Calculated properties

We ran perturbation theory (r²SCAN) on Sn2Sb2Se5 (P-3m1) (temperature: 900, bands: hse06, carriers: holes, doping: 19) and found that its optical dielectric constant (AMSET input) is 24.8.
We ran r2SCAN on BeWO(PO4)2 (P2/c, monoclinic) (temperature: 300) and found that its r2SCAN-BTE phonon thermal conductivity at room temperature, maximised over all directions is 12.88 W/m·K, its isotropic average of the lattice thermal conductivity tensor at room temperature without isotopic disorder (phonon Boltzmann equation, r2SCAN meta-GGA) is 11.34 W/m·K, its r2SCAN BTE 4ph share of heat-carrying phonon scattering at room temperature is 4.7 %, its phonon mean free path at which the normalized cumulative κ_L reaches 0.5 (BTE with r2SCAN, T = 300 K) is 67.9 nm, its phononic thermal conductivity κ_ph parallel to the crystallographic a axis at room temperature from the BTE at the r2SCAN level is 12.88 W/m·K and its lattice thermal conductivity along the b axis at room temperature (BTE, r2SCAN) is 11.54 W/m·K.
When BeSn(PO4)2 (C2, monoclinic) is calculated with r2SCAN, the ρ is 4.03 g/cc, the energy above the convex hull of competing phases is 78 meV atom⁻¹ and the cohesive energy of the solid is 5.34 eV atom⁻¹.
We ran r2SCAN on Be7SiN6 (C222, orthorhombic) and found that its shear modulus is 218 GPa and its Young modulus is 499 GPa.
When MnGe2O6 (P42/mnm) (temperature: 300, grain: 20) is calculated with Boltzmann equation in r²SCAN+U (remark: without scattering by spins), the directionally averaged κ_L at room temperature (BTE, r2SCAN+U) is 37.48 W/m·K, the lattice thermal conductivity along the least conductive direction at room temperature (BTE, r2SCAN+U) is 33.01 W/m·K, the κ_lat anisotropy ratio (max/min) at room temperature from BTE calculations using r2SCAN with a Hubbard U correction is 1.41 and the average κ_lat (r2SCAN+U, 300 K, grain size 20 nm) is 10.3 W/m·K.
Experiment gives CsYZnTe3 (Cmcm) a volume of 35.46 Å³/atom (153 K, diffraction). We ran r2SCAN on CsYZnTe3 (Cmcm) and found that its V/N is 36.9 A^3/atom.
When AlAsO4 (I41md, tetragonal) is calculated with DD-r²SCANH with spin-orbit coupling, the computed band gap is 4.12 eV.
We ran r²SCAN+rVV10 on Sr9Cd4Bi8Te (Pbam, orthorhombic) and found that its E_f is -0.97 eV atom⁻¹.
We ran r²SCAN+rVV10 on Mg3ZnGe4As8 (P-4, tetragonal) and found that its bulk modulus B_0 is 64 GPa.
We ran r²SCAN+rVV10 on a (101) slab of Ba4ZnGaN4 (C2/m, monoclinic) and found that its surface formation energy is 0.63 J/m2.
When MnZr2Cl6 (P-3m1, trigonal) is calculated with r²SCAN+U+rVV10, the E_f is -1.83 eV atom⁻¹.
When NiTi2O5 (Cmcm) is calculated with r2SCAN, the bulk modulus B_0 is 187 GPa.